First-principles data

[DFT-PBE] Li2ClBr [R-3m, rhombohedral]: mean atomic volume = 19 Å³/atom
[PET-OMat-S (machine-learned potential)] rubidium bismuth arsenide (Rb6BiAs) [P4/mmm, tetragonal]: mean atomic volume = 44 Å³/atom
[DFT-PBEsol] aluminium fluoride [Pm-3m, cubic]: mean atomic volume = 12 Å³/atom; vs experiment: AlF3 (R-3c): volume = 10.92 Å³/atom (diffraction)
[DFT-PBEsol] rubidium hafnium selenide (Rb4HfSe4) [P-43m, cubic]: mean atomic volume = 37 Å³/atom
[DFT-PBE] cadmium gallium oxide (Cd3Ga2O6) [R3m, rhombohedral]: mean atomic volume = 14 Å³/atom
[DFT (LDA)] titanium niobium nitride (Ti2NbN3) [C2/m, monoclinic]: mean atomic volume = 10 Å³/atom
[DFT-PBEsol] intermetallic FeNi3 [Cmmm, orthorhombic]: mean atomic volume = 11 Å³/atom; vs experiment: FeNi3 (Pm-3m): volume = 11.14 Å³/atom (diffraction)
[PET-OMat-S+D3(BJ) (machine-learned potential)] orthorhombic La2TiO5: mean atomic volume = 15 Å³/atom; vs experiment: volume = 15.46 Å³/atom (293 K, diffraction)
[revPBE+D3] InAlPAs [R3m]: mean atomic volume = 24 Å³/atom
[PET-OMAD-S (machine-learned potential)] delta′-niobium mononitride [P63/mmc, hexagonal]: mean atomic volume = 11 Å³/atom; vs experiment: volume = 10.55 Å³/atom (diffraction)
[rev-vdW-DF2] h-ScN [P63/mmc]: mean atomic volume = 13 Å³/atom; vs experiment: ScN (Fm-3m): volume = 10.94 Å³/atom (diffraction)
[DFT-PBE] BaSrRuTiO6 [F-43m, cubic]: mean atomic volume = 13 Å³/atom
[DFT-PBEsol] zinc-blende HgSe [F-43m]: mean atomic volume = 29 Å³/atom; vs experiment: volume = 28.07 Å³/atom (diffraction)
[MACE-MPA-0 (machine-learned potential)] AlC [P63/mmc]: mean atomic volume = 11 Å³/atom
[DFT-PBEsol] rhombohedral potassium niobium oxide [R3m, rhombohedral]: mean atomic volume = 13 Å³/atom; vs experiment: KNbO3 (P4mm): volume = 12.98 Å³/atom (diffraction)
[PBE+D3(BJ)] In3Se2S [Cm, monoclinic]: mean atomic volume = 28 Å³/atom